## WC-type NbN
PBE results
average volume per atom: 10.9 Å³ per atom
measured: volume 10.44 Å³/atom (diffraction)

## rhombohedral Sb2Te3, 2D slab, thickness 1 layer
LDA results
calculated min. direct gap: 0.916 eV